formula & symmetry & system & theory & result & experiment \\
\hline
AgCs$_2$SbCl$_6$ double perovskite & - & (110) biaxial strain, ε = +1% & r2SCAN meta-GGA & mean atomic volume 31 Å^3/atom & unstrained AgCs2SbCl6 (Fm-3m): volume = 30.32 Å³/atom (213 K, diffraction) \\
Y3InN4 & R-3m & -2.4% uniaxial strain along [0001], other dimensions held & r2SCAN0 & calculated bandgap energy 2.8 eV & - \\